First-principles data

1. gallium telluride Ga2Te5 (space group C2/m, monoclinic): HSE06 calculated least direct gap 1.22 eV; vs measured: Ga2Te5 (I4/m): smallest direct gap = 1.36 eV (film, optical absorption corrected for scattering)
2. calcium cobalt oxide CaCo2O4 (space group I41/a, tetragonal): r2SCAN+U+rVV10 calculated least direct gap 1.79 eV
3. Cu2ZnSnTeSe3 (space group P1, triclinic): HSE06 calculated least direct gap 0.72 eV
4. antifluorite Rb2S (space group Fm-3m, cubic): HSEsol calculated least direct gap 3.37 eV, density 2.99 g/cm³, energy above competing phases -373 meV/atom; vs measured: density = 2.91 g/cm³ (cubic, 298 K)
5. magnesium manganese telluride Mg3MnTe4 (space group Pmm2, orthorhombic): HSE06 calculated least direct gap 3.25 eV
6. barium indium oxide Ba3In2O6 (space group I4/mmm, tetragonal): HSE06 calculated least direct gap 2.84 eV
7. cadmium tin oxide Cd6SnO8 (space group Fm-3m, cubic): HSE06 calculated least direct gap 1.44 eV
8. Ba2AsCl (space group R-3m, rhombohedral): HSE06 calculated least direct gap 1.73 eV
9. ZnNiSi2O6 (space group C2/c, monoclinic): HSE06 calculated least direct gap 5.26 eV
10. Rb2Ti2O5 (space group C2/m): HSE06 calculated least direct gap 5.27 eV, density 3.84 g/cm³, energy above competing phases -17 meV/atom
11. ZnMnO3 (space group R-3): HSE06 calculated least direct gap 3.42 eV
12. Na2SiOS2 (space group Cmc21, orthorhombic): HSE06+D3 calculated least direct gap 5.06 eV, density 2.25 g/cm³, energy above competing phases 31 meV/atom
13. Cu2BeGeTe4 (space group I-4, tetragonal): HSE06 calculated least direct gap 1.11 eV, calculated band gap with spin-orbit coupling 0.59 eV, density 5.80 g/cm³, energy above competing phases -8 meV/atom
14. magnesium arsenide MgAs4 (space group P41212, tetragonal): HSE06 calculated least direct gap 1.48 eV
15. HgCrTeO6 (space group C2/c, monoclinic): HSE06 calculated least direct gap 2.91 eV, calculated band gap with spin-orbit coupling 2.86 eV
16. strontium oxide SrO2 (space group I4/mmm, tetragonal): HSE06 calculated least direct gap 4.68 eV
17. Ag2AlBS4 (space group I-4, tetragonal): HSE06 calculated least direct gap 3.45 eV
18. Cu2MgGeTe3S (space group Cm): HSE06 calculated least direct gap 1.11 eV, calculated band gap with spin-orbit coupling 0.92 eV
19. KLaSe2 (space group R-3m): HSE06 calculated least direct gap 3.45 eV
20. Sb2Te3 (space group Pnma, orthorhombic): HSE06+D3 calculated least direct gap 0.91 eV, density 6.81 g/cm³, energy above competing phases 34 meV/atom; vs measured: Sb2Te3 (R-3m): density = 6.44 g/cm³ (298 K)
21. Sr3Y(BO3)3 (space group R-3): HSE06 calculated least direct gap 6.27 eV, calculated band gap with spin-orbit coupling 6.26 eV, density 4.16 g/cm³, energy above competing phases 9 meV/atom
22. cubic ZnTe: HSE06 calculated least direct gap 2.24 eV; vs measured: band gap = 2.3 eV (zincblende)
23. matlockite-type BaClF (space group P4/nmm): HSE06 calculated least direct gap 6.84 eV, density 4.50 g/cm³, energy above competing phases -40 meV/atom; vs measured: density = 4.51 g/cm³ (tetragonal, 291 K)
24. TlTeS (space group P21, monoclinic): HSE06 calculated least direct gap 1.32 eV
25. SmOF (space group R-3m, rhombohedral): HSE06 (remark: 4f levels left out) calculated least direct gap 6.24 eV, calculated band gap with spin-orbit coupling 6.22 eV
26. yttrium scandium oxide Y3ScO6 (space group R3, rhombohedral): HSE06 calculated least direct gap 6.26 eV
27. cesium neodymium cadmium telluride CsNdCdTe3 (space group Cmcm, orthorhombic): HSE06 (remark: 4f levels left out) calculated least direct gap 2.26 eV
28. magnesium cadmium sulfide Mg5CdS6 (space group P31m, trigonal): HSE06 calculated least direct gap 4.07 eV
29. Cu2CdGeTeS3 (space group Cm, monoclinic): HSE06 calculated least direct gap 1.25 eV
30. ZnAs (space group Pbca): HSEsol calculated least direct gap 1.35 eV, density 6.13 g/cm³, energy above competing phases 11 meV/atom
31. K2NaTiOF5 (space group I4, tetragonal): r²SCAN calculated least direct gap 4.62 eV
32. IrTe6I3 (space group R-3c): HSE06+D3 calculated least direct gap 1.28 eV, density 7.01 g/cm³, energy above competing phases -5 meV/atom